Calculated properties

Ge$_2$Te$_5$ [C2/m] / DFT (r2SCAN) / volume: 33 Å³ per atom
NbCo2 [P63/mmc], -1.6% biaxial strain in the (0001) plane / DFT (PBEsol) / volume: 12 Å³ per atom [experimental value: unstrained NbCo2 (Fd-3m): volume = 12.95 Å³/atom (diffraction)]